formula  symmetry  theory  ΔE_f [eV per atom]  expt.
KCa₄As₃  P4/mmm  r2SCAN+rVV10  -1.1  -
copper scandium oxide  R3̄m  HSE06  -2.3  -
Th₂Mo₂C₃  C2/m  r²SCAN  -0.4  -
Pd₂GaAl₂  P3̄m1  PBEsol  -0.7  -
columbite calcium metaniobate  -  r²SCAN  -3.1  formation enthalpy = -2664 kJ/mol (powder, 298.15 K)
Sc2(CN2)3  P6322  r²SCAN  -0.9  -
Li2ZnSiO4  I-42m  r²SCAN  -2.5  -
Cu₃Sn₄Te₂I₇  P3m1  HSE06+D3  -0.3  -
CaPd₂Ge₂  P4/nmm  r²SCAN  -0.7  -
FeAuSe₂  I4̄2d  r2SCAN+rVV10  -0.1  -
CdIn2Te3  P3m1  r2SCAN+rVV10  -0.4  -
TlAlO2  I-42d  r2SCAN+rVV10  -2.3  -
Y₅Ir₂  C2/c  r²SCAN  -0.7  -
PbBr6  I4/mmm  r²SCAN  -0.4  -
Sb₂TeSe₂  Cm  rev-vdW-DF2  -0.2  -
HfBeB  Pmmm  r²SCAN  -0.6  -